DFT results

HSE06+D3(BJ) gives a phosphorus substitutional on silicon (site 1 of 3) in 6H-SiC (1 in 24) a calculated widest gap near the Fermi level of 2.491 eV and a calculated gap between filled and empty levels of 0.000 eV. In the lab, undoped SiC (6H, P63mc) shows a band gap of 3.0 eV (UV-Vis-NIR transmission).
HSE06 predicts that a neutral Te vacancy (next to 4 Ca and 2 Pb) in CaPbTe2 (P4/mmm) (32-atom cell) (remark: doubtful) has a calculated widest gap near the Fermi level of 0.800 eV.
PBE0 predicts that Ge7Sn (Pmn21) (remark: doubtful) has a calculated widest gap near the Fermi level of 0.306 eV and a calculated gap between filled and empty levels of 0.306 eV. As measured, Ge7Sn (alloy, Fd-3m) has a band gap of 0.46 eV (film, 295 K, photoluminescence peak).
rev-vdW-DF2 gives ordered WS₀.₂₅Se₁.₇₅ (Pm) a calculated widest gap near the Fermi level of 0.968 eV and a calculated gap between filled and empty levels of 0.968 eV.
r²SCAN predicts that Cd8SSeTe6 (Pmm2) has a calculated widest gap near the Fermi level of 0.918 eV and a calculated gap between filled and empty levels of 0.918 eV.
r²SCAN gives a chlorine substitutional on oxygen (site 2 of 6) in ordered Sn₀.₅Si₀.₅O₂ (P2) (4.17% Cl) a calculated widest gap near the Fermi level of 2.438 eV and a calculated gap between filled and empty levels of 0.000 eV.
r²SCAN predicts that spinel HgAl₂S₄ has a calculated widest gap near the Fermi level of 1.766 eV and a calculated gap between filled and empty levels of 1.766 eV.
HSE06@PBE predicts that matlockite-type SrFBr (P4/nmm) has a calculated widest gap near the Fermi level of 6.343 eV and a calculated gap between filled and empty levels of 6.343 eV.
PBE gives a neutral Sc-on-Y antisite (site 3 of 3) in Y3Sc2InN6 (Pm) (24-atom cell) a calculated widest gap near the Fermi level of 0.579 eV and a calculated gap between filled and empty levels of 0.579 eV.
PBE gives InAl3As4 (Amm2) a calculated widest gap near the Fermi level of 0.981 eV and a calculated gap between filled and empty levels of 0.981 eV.
HSE06@PBE predicts that ordered Hf₀.₇₅Zr₀.₂₅O₂ (Pmm2) has a calculated widest gap near the Fermi level of 6.377 eV and a calculated gap between filled and empty levels of 6.377 eV.
HSE06 gives a neutral oxygen self-interstitial in A-type Y₂O₃ (P3̄m1) (30-atom cell) a calculated widest gap near the Fermi level of 5.707 eV and a calculated gap between filled and empty levels of 5.707 eV. As measured, undoped Y2O3 (cubic, Ia-3) has a band gap of 5.6 eV.
PBEsol gives cubic Na₃SbSe₄ a calculated widest gap near the Fermi level of 1.036 eV and a calculated gap between filled and empty levels of 0.878 eV.
PBE predicts that a neutral magnesium self-interstitial in LiMgVO₄ (Cmcm) (28-atom cell) has a calculated widest gap near the Fermi level of 2.813 eV and a calculated gap between filled and empty levels of 0.050 eV. Measurements on undoped LiMgVO4 (Cmcm) find a band gap of 3.43 eV (powder, UV-Vis diffuse reflectance).
HSE06@PBE gives Sn2SeS3 (R-3m) a calculated widest gap near the Fermi level of 1.455 eV and a calculated gap between filled and empty levels of 1.455 eV.
r²SCAN gives a neutral oxygen vacancy (next to 1 Ti) in HfGeZrTiO₈ (C2) (24-atom cell) a calculated widest gap near the Fermi level of 2.624 eV and a calculated gap between filled and empty levels of 0.759 eV.
PBE0 gives GaP (P3m1) a calculated widest gap near the Fermi level of 3.088 eV and a calculated gap between filled and empty levels of 3.088 eV. In experiments on GaP (phase not stated), the band gap is 2.3 eV (indirect, approximate).
vdW-DF-C09 predicts that an antimony substitutional on silicon in β-Si₃N₄ (1 in 12) has a calculated widest gap near the Fermi level of 1.793 eV and a calculated gap between filled and empty levels of 0.000 eV. Experimentally, undoped Si3N4 (amorphous) has a band gap of 5.0 eV (298 K).
PBE predicts that Cu2GaAlS4 (I-4) has a calculated widest gap near the Fermi level of 1.097 eV and a calculated gap between filled and empty levels of 1.097 eV.
HSE06 gives a neutral Si-on-Sn antisite (site 2 of 3) in SiSn (Imm2) (30-atom cell) a calculated widest gap near the Fermi level of 0.430 eV and a calculated gap between filled and empty levels of 0.430 eV.
HSE06@PBE predicts that ordered GaSe₀.₇₅S₀.₂₅ (P3m1) has a calculated widest gap near the Fermi level of 1.691 eV and a calculated gap between filled and empty levels of 1.691 eV.
HSE06@PBE predicts that a neutral O vacancy (site 1 of 6) in HfZr3O8 (Amm2) (24-atom cell) has a calculated widest gap near the Fermi level of 3.741 eV and a calculated gap between filled and empty levels of 2.128 eV.
HSE06@PBE gives a silver substitutional on magnesium in ordered Mg₀.₅Zn₀.₅O (P4̄m2) (1 in 8) a calculated widest gap near the Fermi level of 1.660 eV, a calculated gap between filled and empty levels of 1.043 eV, a net spin moment of the cell of 1 μB and a largest spin moment on one atom of 0.305 μB. In experiments on Mg0.5Zn0.5O (alloy), the band gap is 4.5 eV (film).
PBE0 gives Mg2Hg2ZnTe5 (Cm) a calculated widest gap near the Fermi level of 2.106 eV and a calculated gap between filled and empty levels of 2.106 eV.
PBEsol predicts that a silicon substitutional on phosphorus (site 2 of 2) in Al₄P₂AsSb (Pm) (25% Si) has a calculated widest gap near the Fermi level of 0.296 eV and a calculated gap between filled and empty levels of 0.000 eV.
PBE gives a magnesium substitutional on lithium in Li₂ZnSnO₄ (C2/m) (25% Mg) a calculated widest gap near the Fermi level of 1.362 eV and a calculated gap between filled and empty levels of 0.000 eV.
rSCAN gives a neutral P vacancy in AlP (Pa-3) (32-atom cell) a calculated widest gap near the Fermi level of 0.822 eV and a calculated gap between filled and empty levels of 0.000 eV. Experimentally, undoped AlP (zincblende, F-43m) has a band gap of 2.45 eV (298 K, indirect).
PBE predicts that a tin substitutional on antimony in ordered Ga₀.₅Al₀.₅Sb (P4̄m2) (1 in 16) has a calculated widest gap near the Fermi level of 0.260 eV and a calculated gap between filled and empty levels of 0.000 eV.
PBE+D4 predicts that a neutral barium vacancy in BaTe₂ (I4/mcm) (24-atom cell) has a calculated widest gap near the Fermi level of 0.333 eV and a calculated gap between filled and empty levels of 0.000 eV.
PBEsol predicts that an indium substitutional on tin in Ba₂ZrSnO₆ (P4/mmm) (1 in 4) has a calculated widest gap near the Fermi level of 2.654 eV and a calculated gap between filled and empty levels of 0.000 eV. In experiments on undoped BaZr0.5Sn0.5O3 (alloy, Pm-3m), the band gap is 4.2 eV (UV-vis diffuse reflectance at room temperature).
r2SCAN0 predicts that MgCo2S4 (Fd-3m) has a calculated widest gap near the Fermi level of 2.827 eV and a calculated gap between filled and empty levels of 2.827 eV.
HSE06@PBE predicts that GeSi₅ (I4̄m2) has a calculated widest gap near the Fermi level of 1.115 eV and a calculated gap between filled and empty levels of 1.115 eV.